DFT results

Formula & Symmetry & System & observed & Theory & Remark & Mean atomic volume [A^3/atom] \\
\hline
AgSbS2 & R3m & - & AgSbS2 (C2/c): volume 23.17 Å³/atom (diffraction) & r²SCAN & - & 23.6 \\
CdSnGe2O7 & C2 & uniaxially strained by +2% along [100] & - & MACE-MPA-0 (machine-learned potential) & - & 13.5 \\
AuGaS2 & P3m1 & - & - & r²SCAN+D3(BJ) & - & 22.1 \\
SnMoS4 & P3m1 & under an applied pressure of 2 GPa & - & rev-vdW-DF2 & - & 19.5 \\
H2ZnSO5 & P-1 & -1.2% biaxial strain in the (100) plane & unstrained H2ZnSO5 (C2/c): volume 9.83 Å³/atom (diffraction) & PBEsol+D3(BJ) & - & 9.1 \\
hexagonal-diamond Ge & P63/mmc & - & Ge (Fd-3m): volume 22.64 Å³/atom (298 K, diffraction) & r²SCAN & - & 22.9 \\
TiN & - & - & volume 9.49 Å³/atom (diffraction) & GGA-PBE & - & 9.6 \\
ordered LiTa0.5Nb0.5O3 & R3 & -2% biaxial strain parallel to (0001) & - & GGA-PBEsol & - & 10.2 \\
ScBiIn2O6 & P-3m1 & - & - & MACE-MPA-0 (machine-learned potential) & - & 14.5 \\
GaAlBAs3 & P3m1 & +1.6% biaxial strain in the (0001) plane & - & r²SCAN & - & 20.3 \\
Cu2AgSn2 & P3m1 & - & - & GGA-PBEsol & - & 18.2 \\
WTi3Si4 & Pmm2 & - & - & r²SCAN & - & 14.8 \\
PbGe & P6_3/mmc & under an applied pressure of 4.5 GPa & - & r²SCAN & - & 24.6 \\
ordered Cd0.5Zn0.5S & P3m1 & - & - & Stillinger-Weber (force field) & - & 22.1 \\
BaCr2P2O10 & Fddd & - & - & PBE+U & - & 12.1 \\
NiPt3Pd2Au2 & Fmm2 & +2.25% biaxial strain parallel to (010) & - & MACE-MPA-0 (machine-learned potential) & - & 16.1 \\
ordered Mg0.5Zn0.5O & Pmn2_1 & +1% biaxial strain parallel to (001) & - & GGA-PBEsol & - & 12.4 \\
SnTiO4 & P6_3 & - & - & rigid-ion Morse (force field) & doubtful & 26.0 \\
SiO2 & P213 & - & volume 15.29 Å³/atom (diffraction) & BKS (force field) & - & 14.1 \\
ordered GaP0.25As0.5Sb0.25 & Cm & - & - & GFN1-xTB (tight binding) & - & 24.8 \\
Pb2TiZrO6 & P4/mmm & - & - & r²SCAN & - & 13.3 \\
ordered Ga0.5Al0.5P0.25As0.75 & P-4m2 & - & - & GGA-PBEsol & - & 22.2 \\
ordered BiIn0.5Ga0.5O3 & P-6m2 & - & - & GGA-PBEsol & - & 14.3 \\
P-AuBr & - & uniaxially strained by -1.5% along [100] & unstrained AuBr (P42/ncm): volume 28.02 Å³/atom (diffraction) & PET-MAD-S 1.6+D3(BJ) (machine-learned potential) & - & 27.3 \\